| Crystal | experimental value | Functional | Total magnetic moment per atom [Bohr magnetons per atom] |
|---|---|---|---|
| L10 NiFe | Fe0.5Ni0.5 (alloy, Fm-3m): saturation moment per atom = 1.69 μB (experimental value quoted from Swartzendruber et al.) | AM05 | 1.6 |